Calculated properties

We ran PBEsol on rhombohedral cadmium mercury zirconium sulfide (CdHgZr$_{2}$S$_{6}$) in No. 155 (-0.8% (0001) biaxial strain) and found that its energy relative to the unstrained structure is 1.359 meV per atom and its average of the two in-plane principal stresses (tension taken as positive) is -1.188 GPa.
When tetragonal cadmium mercury selenide (Cd$_{2}$HgSe$_{3}$) in No. 119 is calculated with PBEsol, the formation enthalpy is -0.44 eV atom⁻¹.
When CaF2-type NiSi$_{2}$ (+3.6% axial strain along [001] at fixed cross-section) is calculated with PBEsol, the average nearest-neighbor distance is 2.362 angstrom, the shortest bond length from Si to its first coordination sphere is 2.362 angstrom and the longest center-to-vertex distance in the Si coordination polyhedron is 2.362 angstrom.
We ran PBEsol on In3Sn in I4/mmm and found that its lowest optical phonon frequency at Γ (imaginary shown as negative) is 49.69 cm-1.
When cubic intermetallic Ti$_{4}$Al$_{3}$Ru in No. 229 is calculated with r2SCAN (remark: doubtful), the average volume per atom is 15.6 Å3/atom.
When cubic indium titanium fluoride (InTiF$_{4}$) in No. 215 is calculated with PBEsol, the largest atomic spin magnetic moment is 0.641 Bohr magnetons.
We ran PET-OMat-S+D3(BJ) (machine-learned potential) on HfSiC2 in P63mc and found that its average volume per atom is 13.1 Å3/atom.
We ran PBE+D3 on trigonal Ga$_{2}$PSb in No. 156 (+1% (0001) biaxial strain) and found that its D(E) averaged from about 0.2 eV below to about 0.2 eV above E$_{F}$ is 0.057 states/eV per atom.
When rhombohedral Hf$_{3}$Si$_{3}$N$_{8}$ in No. 146 is calculated with r2SCAN, the hole effective mass (harmonic mean over directions) is 1.919 m0.
When monoclinic Ge$_{2}$SiC$_{3}$ in No. 8 is calculated with PW91, the D(E) averaged from about 0.2 eV below to about 0.2 eV above E$_{F}$ is 0.213 states/eV per atom.
When monoclinic Hg$_{3}$Cd$_{3}$S$_{4}$Se$_{2}$ in No. 8 is calculated with PBE (remark: doubtful: it includes the strain energy of another functional's geometry), the formation enthalpy is -0.40 eV atom⁻¹.
When SrNiMnAs2 in I-4m2 is calculated with LAK (remark: doubtful), the calculated energy band gap is 0.00 eV.
When orthorhombic zirconium aluminum nitride (Zr$_{3}$AlN) in No. 63 (-1.5% (001) biaxial strain) is calculated with LAK, the D(E) averaged from about 0.2 eV below to about 0.2 eV above E$_{F}$ is 0.477 states/eV per atom, the energy relative to the unstrained structure is 7.344 meV per atom and the average of the two in-plane principal stresses (tension taken as positive) is -4.508 GPa.
We ran LAK on trigonal iridium silicide (Ir$_{2}$Si$_{3}$) in No. 164 and found that its D(E) averaged from about 0.2 eV below to about 0.2 eV above E$_{F}$ is 0.201 states/eV per atom.
When tetragonal strontium zirconium vanadium oxide (Sr$_{2}$ZrVO$_{6}$) in No. 123 (+4.5% (001) biaxial strain) is calculated with LAK, the net spin moment is 0.10 μ_B/atom.
When NaRhO2 (R-3m) is measured, the band gap is 1.8 eV (298 K, UV-vis diffuse reflectance). When O3-NaRhO2 in R-3m is calculated with PBE, the calculated energy band gap is 1.28 eV.